Calculated properties

- intermetallic Sc₂RuAl [#225]: DFT-r2SCAN electronic DOS in a window of about ±0.2 eV centered on the Fermi energy 0.523 states/eV per atom, mean Fermi velocity ⟨vF⟩ 4.804 10⁵ m/s, free-carrier plasma energy averaged over all directions 4.378 eV, direction-averaged ρλ 12.76 10⁻¹⁶ Ω m²
- Cs₂SCl₄IBr [#107]: AM05 volume 34.6 Å³ per atom
- SrCaCu2Si2 [P4mm], on the lattice of SrCaIr2Si2: DFT-PBEsol electron-phonon resistivity at 300 K 33.3 uOhm cm
- trilithium niobate [#139]: DFT-PBEsol (remark: without LO-TO splitting) top zone-centre optical mode 683 cm^-1
- tin platinum sulfide (SnPt₃S₈) [#12]: r2SCAN+D3(BJ) (remark: without LO-TO splitting) top zone-centre optical mode 356 cm^-1
- lithium calcium silver fluoride (LiCa₂AgF₆) [#146]: HSE06+BSE Eb (lowest direct exciton) 2.283 eV, refractive index at λ = 589 nm from the Bethe–Salpeter equation 1.567
- intermetallic TiNbCu₄ [#71]: DFT-r2SCAN volume 13.2 Å³ per atom
- calcium bismuth tantalum oxide (Ca₂BiTaO₆) [#148]: DFT-PBEsol static dielectric constant 73.1
- Al₅P₂AsSb₂ [#160], ε_biax = -3% in the (0001) plane: DFT-r2SCAN calculated minimum direct band gap 1.020 eV
- cadmium zinc selenide (Cd₃ZnSe₄) [#160], under 3 GPa: DFT-r2SCAN (remark: without LO-TO splitting) top zone-centre optical mode 237 cm^-1
- TaGeSi [#12]: DFT-r2SCAN Ta-site bond length averaged over the 10 nearest neighbours 2.734 Å
- Ag2BiGaSe4 [I-4]: RS-DDH+SOC calculated energy gap 1.29 eV
- monoclinic sodium azide: DFT-PBEsol static dielectric constant 5.0 [measured: NaN3 (R-3m): static permittivity 6.4]
- La₂PSe [#166]: DFT-r2SCAN crystallographic density Dx 5.708 g/cm3, mean nearest-neighbour distance 3.011 Å, lattice parameter a 4.286 Å, c lattice constant 21.27 Å, P-site bond length averaged over the 6 nearest neighbours 2.977 Å
- corundum-type V2O3 [R-3c], +2.4% uniaxial strain along [0001], other dimensions held: SOGGA11 total magnetic moment per atom 0.47 μ_B/atom
- In4GaN5 [Imm2]: DFT-PBEsol shear modulus (VRH average) 59.80 GPa, Young's modulus E in the Hill approximation 157.4 GPa, Hill-averaged Poisson ratio 0.317, empirically estimated Vickers hardness 9.029 GPa, polycrystalline longitudinal sound velocity 5.716 km/s, polycrystalline transverse sound velocity 2.962 km/s
- rubidium cadmium phosphide (RbCdP) [#187]: DFT-HSE06 heat of formation -0.37 eV/atom
- lithium calcium scandium fluoride (LiCaScF₆) [#143]: DD-RSH-CAM calculated energy gap 13.33 eV
- tin silicide (SnSi₁₁) [#25]: DFT-PBEsol (remark: without LO-TO splitting) top zone-centre optical mode 497 cm^-1
- molybdenum rhodium carbide (Mo₂RhC) [#194]: DFT-PBEsol electron-phonon resistivity at 300 K 22.8 uOhm cm
- yttrium gallium aluminum nitride (Y₂Ga₂AlN₅) [#160]: HLE16 me* 0.27 m_e
- intermetallic NbNi₂In [#123]: DFT-r2SCAN calculated energy gap 0.00 eV
- Ga₈P₃As₄Sb [#6]: DFT-r2SCAN heat of formation -0.42 eV/atom
- potassium rubidium bromide (K₃RbBr₄) [#65], lattice parameters set to K₃RbCl₄ values: r2SCAN+D4 lowest q = 0 optical phonon frequency ν_opt (minus sign if imaginary) 29.19 cm^-1, average electronic part of the relative permittivity 2.627, n∞ (orientational average) 1.621
- GaAl5PAs5 [P3m1], +1.2% biaxial strain in the (0001) plane: GFN1-xTB (tight binding) volume 22.3 Å³ per atom
- calcium nickel fluoride (CaNiF₆) [#148], uniaxial strain ε = +1.5% along [11̄00]: DFT-HSE06 volume 13.8 Å³ per atom
- intermetallic ZrCuSn [#186], ε_biax = +0.5% in the (0001) plane: DFT-HSE06 lowest q = 0 optical phonon frequency ν_opt (minus sign if imaginary) 81.64 cm^-1
- dilithium peroxide [#136]: DFT-r2SCAN volume 9.5 Å³ per atom [measured: LiO (P63/mmc): volume 8.37 Å³/atom (diffraction)]
- CsPbSbBr6 [P312]: PBEsol+D3(BJ) calculated energy gap 2.70 eV
- Zr₃Ti₆CN₂ [#12], ε_biax = +0.8% in the (001) plane: DFT-PBEsol lowest q = 0 optical phonon frequency ν_opt (minus sign if imaginary) 116.6 cm^-1
- yttrium scandium antimonide (YScSb) [#129]: HSEsol electronic DOS in a window of about ±0.2 eV centered on the Fermi energy 0.608 states/eV per atom, shear modulus (VRH average) 50.80 GPa, Young's modulus E in the Hill approximation 125.7 GPa, elastic constant C11 126.8 GPa, elastic constant C12 64.12 GPa, elastic constant C13 41.11 GPa
- Cu2TlInSe4 [I-4]: DFT-PBEsol heat of formation -0.31 eV/atom